Crystal & Space group & Case & Functional & Remark & Result & experiment \\
\hline
Fe7Pt8Mn & Cmmm & - & DFT (PBE) & - & magnetic moment per atom 1.6 μB per atom & - \\
NbZr$_2$HfSi$_4$ & Pmm2, No. 25 & - & PET-OMat-S (machine-learned potential) & - & heat of formation -0.5 eV atom⁻¹ & - \\
hexagonal yttrium disilicide & - & (0001) biaxial strain, ε = +2% & DFT-LDA & - & lowest ω$_{opt}$(Γ) (< 0 if imaginary) 142.6 cm⁻¹ & - \\
GaBiO$_3$ & R-3c, No. 167 & - & PBE+D3 & - & direction-averaged hole mass m$_h$ (harmonic mean) 0.989 mₑ & - \\
potassium chloride & F-43m, No. 216 & - & r2SCAN meta-GGA & - & computed minimum direct energy gap 5.284 eV & KCl (Fm-3m): band gap = 8.69 eV \\
Pt$_3$VSe$_8$ & P-3m1, No. 164 & +2% uniaxial strain parallel to [1-100] & PBE+D3(BJ) & - & average transverse strain -0.708 % & - \\
aluminum nitride & P6$_3$/mmc, No. 194 & initially NiAs-type & GW (G₀W₀@PBE) & - & computed minimum direct energy gap 6.487 eV & AlN (F-43m): smallest direct gap = 5.93 eV (film, spectroscopic ellipsometry) \\
ZrLi$_2$CaS$_4$ & Pc, No. 7 & - & SevenNet-l3i5 (machine-learned potential) & - & heat of formation -1.6 eV atom⁻¹ & - \\
BeCdSeTe & P3m1, No. 156 & - & DFT (PBE) & doubtful: it includes the strain energy of another functional's geometry & heat of formation -0.3 eV atom⁻¹ & - \\
Zn$_4$SnSeTe$_4$ & R3m, No. 160 & - & rev-vdW-DF2 & - & atomic volume 24 Å³ per atom & - \\
3C-SiC & F-43m & -3% biaxial strain in the (111) plane & GLLB-SC & - & effective mass of electrons 0.30 mₑ & unstrained SiC (zincblende, F-43m): electron mass = 0.31 m_e \\
GaIn3Sb4 & Amm2 & - & DFT (PBEsol) & - & isotropic shear modulus μ (Hill approximation) 21.49 GPa; E$_{VRH}$ 55.49 GPa; VRH Poisson's ratio 0.291; calculated Vickers hardness (empirical relation) 3.244 GPa; longitudinal sound velocity v$_l$ (polycrystalline) 3.594 km s⁻¹; transverse elastic wave velocity in the polycrystal 1.950 km s⁻¹ & - \\